Computed values

| Formula | Symmetry | Case | experiment | Method | Remark | Result |
|---|---|---|---|---|---|---|
| AsSeF | P63mc | - | - | PET-MAD-S 1.6 (machine-learned potential) | - | average volume per atom 20.0 Å^3/atom |
| C5RuSe5 | #15 | at a pressure of 8 GPa | - | r2SCAN+rVV10 | - | electron effective mass m* 0.67 m0 |
| CsHgGaF6 | P312 | +3% shear strain between [11-20] and [1-100] | - | DFT (r2SCAN) | - | calculated bandgap 3.76 eV |
| C2H3P | #36 | at a pressure of 1.5 GPa | - | vdW-DF-C09 | - | lowest ω_opt(Γ) (< 0 if imaginary) 95.57 cm-1 |
| YAg | Cmcm | - | - | hybrid DFT (HSE06) | - | polycrystalline shear wave velocity 1.514 km s⁻¹; Debye characteristic temperature from elastic data 174.3 K |
| FeNbO6Sr2 | #12 | - | - | BLYP | not the ground state | ΔHf -2.86 eV/atom |
| Au3CuZr2 | #99 | - | - | MACE-MPA-0 (machine-learned potential) | - | ΔHf -0.47 eV/atom |
| ordered WSe1.5Te0.5 | #156 | - | - | rev-vdW-DF2 | - | average volume per atom 21.7 Å^3/atom |
| Cl6NbRb2 | #225 | - | - | PET-MAD-S 1.6 (machine-learned potential) | - | modulus of rigidity (Hill average) 7.55 GPa; VRH Young's modulus 19.24 GPa; C11 20.29 GPa; C12 11.10 GPa; C44 10.53 GPa; polycrystalline Poisson's ratio ν (Hill average) 0.274 |
| Hf2Ni3CuGa2 | P3m1 | -0.75% uniaxial strain along [0001] | - | DFT-PBEsol | - | near-Fermi-level density of states (DOS, window half-width ≈ 0.2 eV) 0.461 states/eV per atom; strain energy per atom 0.636 meV per atom; uniaxial stress σ (positive in tension) -1.836 GPa |
| Cr2N5Nb2Ta | #44 | at a pressure of 10 GPa | - | r2SCAN+rVV10 | - | near-Fermi-level density of states (DOS, window half-width ≈ 0.2 eV) 0.391 states/eV per atom; spin polarisation of the electronic states near the Fermi level 0.43 %; largest local spin magnetic moment μ_spin 2.489 μB |
| ordered FeTe0.5Se0.5S | #6 | (100) plane strained biaxially by +1% | - | hybrid DFT (HSE06) | doubtful | calculated bandgap 0.45 eV |
| Au2F5Pd | #12 | +1% strain applied along the [100] axis | - | r2SCAN+D3(BJ) | - | unit-cell parameter a 6.656 Å; lattice parameter c 4.192 Å; crystallographic density Dx 8.097 g/cm³; mean NN distance 2.043 Å; strain averaged over the two transverse directions -0.386 % |
| HfNbSe2Te2 | #12 | (100) plane strained biaxially by +0.5% | - | PBEsol+DMFT | - | calculated bandgap 0.00 eV |
| ordered Mg0.5Cd0.5CoTe2 | #119 | - | - | MACE-MPA-0 (machine-learned potential) | - | average volume per atom 23.6 Å^3/atom |
| Ca3PSb | #59 | - | - | DFT-PBEsol | - | ΔHf -1.10 eV/atom |
| Ag7Ir | #225 | at a pressure of 9 GPa | - | DFT-PBEsol | - | near-Fermi-level density of states (DOS, window half-width ≈ 0.2 eV) 0.412 states/eV per atom |
| CO2 | P42/mnm | started as P41212 | - | RPA@r2SCAN | - | ΔHf -1.38 eV/atom |
| S3Ti | #11 | under +3% shear between [010] and [001] | - | HSE06+D3 | - | mean NN distance 2.225 Å; shortest S–neighbor distance in the first coordination shell 2.013 Å; longest S–neighbour distance in the first coordination sphere 2.631 Å |
| cubic Laves phase Co2Nb | - | - | Debye temperature = 495 K (MgCu2 type, calorimetric, extrapolated to 0 K) | vdW-DF | - | polycrystalline Poisson's ratio ν (Hill average) 0.292; aggregate compressional wave velocity VP 6.381 km s⁻¹; polycrystalline shear wave velocity 3.456 km s⁻¹; Debye characteristic temperature from elastic data 486.8 K |
| TaO2 | R-3m | - | - | SevenNet-l3i5 (machine-learned potential) | doubtful: it includes the strain energy of another functional's geometry | ΔHf -2.28 eV/atom |
| C2SiTi3V | #63 | - | - | hybrid DFT (HSE06) | - | near-Fermi-level density of states (DOS, window half-width ≈ 0.4 eV) 0.264 states/eV per atom |
| Zr3TiTa2Ge4 | Amm2 | - | - | hybrid DFT (HSE06) | - | near-Fermi-level density of states (DOS, window half-width ≈ 0.2 eV) 0.316 states/eV per atom |
| MgHg4Zn3Se8 | P3m1 | - | - | hybrid DFT (HSE06) | - | crystallographic density Dx 6.440 g/cm³; mean NN distance 2.545 Å; unit-cell parameter a 4.217 Å; lattice parameter c 27.70 Å; ⟨d⟩ from the Se site to its 4 NNs 2.590 Å |
| ordered Mg0.8Zn0.2Te | #166 | - | - | WC | - | average volume per atom 25.4 Å^3/atom |
| CMgTi3 | #221 | - | - | MS-PBEl | - | ΔHf -0.35 eV/atom |
| GeO3Zr | #160 | - | - | DFT-PBEsol | doubtful: two programs disagree under PBEsol | ΔHf -2.52 eV/atom |
| NiPt8 | #139 | - | - | WC | - | near-Fermi-level density of states (DOS, window half-width ≈ 0.2 eV) 1.598 states/eV per atom; spin polarisation of the electronic states near the Fermi level -29.65 %; largest local spin magnetic moment μ_spin 0.841 μB |
| Gd2O3 | P63/mmc | - | Gd2O3 (C2/m): Debye temperature = 362 K (polycrystal, from elastic constants, sonic resonance); Gd2O3 (cubic, Ia-3): Poisson's ratio = 0.276 (293 K) | DFT (r2SCAN) | - | C44 58.09 GPa; largest local spin magnetic moment μ_spin 6.747 μB; polycrystalline Poisson's ratio ν (Hill average) 0.324; aggregate compressional wave velocity VP 5.289 km s⁻¹; polycrystalline shear wave velocity 2.697 km s⁻¹; Debye characteristic temperature from elastic data 356.9 K |
| Si3W5 | #140 | at a pressure of 3 GPa | - | optB86b-vdW | - | near-Fermi-level density of states (DOS, window half-width ≈ 0.4 eV) 0.567 states/eV per atom |
| BGeNi4 | #123 | with the lattice vectors of Ni4BSi | - | LAK | - | near-Fermi-level density of states (DOS, window half-width ≈ 0.2 eV) 0.295 states/eV per atom |
| OTi6 | #162 | (11-20) plane strained biaxially by -3.6% | unstrained OTi6 (P-31m): volume = 15.43 Å³/atom (diffraction) | hybrid DFT (HSE06) | - | average volume per atom 14.4 Å^3/atom |